Calculated properties

Formula	Symmetry	Case	experiment	Method	Remark	Result
LiBH4	Pnma	-	-	evGW0 from r2SCAN	-	least direct gap by evGW0 10.99 eV
YMgCI	P-3m1	-	-	HSE06+D3	-	volume 21 Å³ per atom
Cs2SrHfO4	#7	-	-	r2SCAN	-	static dielectric constant 8
I-copper tungsten selenide	-	-	-	HSE06	-	calculated least direct gap 2.17 eV
A15 Nb3Au	-	-	volume = 17.66 Å³/atom (diffraction)	r2SCAN	-	volume 18 Å³ per atom
K2AgAsCl6	#87	-	-	r2SCAN+rVV10	-	density-of-states mass of the electrons 1.35 mₑ; electron mass in the lightest direction 0.47 mₑ; electron mass in the heaviest direction 0.58 mₑ; electrons' distance to the next band at their edge 1.71 eV; density-of-states mass of the holes 1.10 mₑ; hole mass in the lightest direction 0.43 mₑ
PdGe2Se4	#10	-	-	r2SCAN	-	electronic permittivity 8.89
Ti2Nb3	#139	-	-	r2SCAN, for the best-conducting or the mean polarisation	-	energy of the lowest plasmon for the best-conducting or the mean polarisation 10.44 eV
ZrPt	Pm-3m	-	volume = 18.13 Å³/atom (diffraction)	r2SCAN	-	volume 19 Å³ per atom
Sr4Au3	I-43d	-	-	r2SCAN	-	volume 32 Å³ per atom
SiAsH	#156	-	-	at 0 K, PBEsol	-	largest clamped Pockels coefficient r 3.24 pm/V; largest clamped n³r 28.7 pm/V; largest clamped n³r over the permittivity along the field 6.67 pm/V
CsInSe2	#119	-	-	r2SCAN+rVV10	-	magnetic moment 0.0 μB per atom
KNi3Bi5	P6mm	-	-	r2SCAN	-	calculated band gap 0.0 eV
BaCaCu2Si2	P-3m1	-	-	r2SCAN	-	ratio of the second-greatest to the greatest of the three principal plasma energies 1
PaBeC	#63	-	-	r2SCAN	-	density 9.65 g/cm³; energy above competing phases 47 meV/atom; cohesive energy 6.30 eV/atom; states at Fermi level 0.61 per eV per atom
WP	I41md	-	WP (MnP type, Pnma): density = 12.06 g/cm³ (direct density measurement)	r2SCAN	-	density 12.32 g/cm³; cohesive energy 6.06 eV/atom; states at Fermi level 0.528 per eV per atom
K2MgSnSe4	I-42m	-	-	the Wannier-Mott model (on r2SCAN's masses and permittivity)	-	radius of the exciton by the Wannier-Mott model 10.3 Å; binding energy of the exciton by the Wannier-Mott model 0.142 eV
NiCu4Al2	#166	wavelength: 800, thickness: 10	-	PBEsol, for the best-conducting or the mean polarisation	above a zero of ε1 at 2.46 eV that is too damped to count	energy of the lowest plasmon for the best-conducting or the mean polarisation 16.12 eV
K2Au3Tl	Pmma	-	-	LDA	-	formation energy -0.2 eV per atom
Li2SrTa2O7	I4/mmm	-	-	HSE06	-	magnetic moment 0.0 μB per atom
Mg2SnS4	#65	-	-	r2SCAN	-	calculated Kane energy of the transition across the least direct gap 0.00 eV; calculated height of the onset of absorption above the band gap 0.46 eV
CaPdCd2	Pnma	-	-	r2SCAN	-	width of the hyperbolic range of photon energy 0.00 eV; chroma C* 13; lightness L* 83; redness a* 2; yellowness b* 13; least plasma energy over polarisations 3.83 eV
K2Pt3O4	#166	-	-	r2SCAN	-	magnetic moment 0.0 μB per atom
sodium tetrathiostannate	#114	-	-	r2SCAN+rVV10	-	formation energy -1.2 eV per atom